Computed values

Q: What does LDA give for AlB2-type ScB2 (P6/mmm) (-1.5% uniaxial strain along [0001])?
A: The V/N is 9.5 Å^3/atom.
Experiment gives unstrained ScB2 (P6/mmm) a volume of 10.08 Å³/atom (diffraction).

Task: estimate the r2SCAN+SOC result for BeZn4Se3Te2 (Imm2).
Answer: V/N 23.8 Å^3/atom

Q: What does r2SCAN give for MgZn3S2Te2 (R3m)?
A: The V/N is 24.8 Å^3/atom.

Task: estimate the r2SCAN result for WNiCuAl (F-43m).
Answer: c44 94.16 GPa and VRH Poisson's ratio 0.407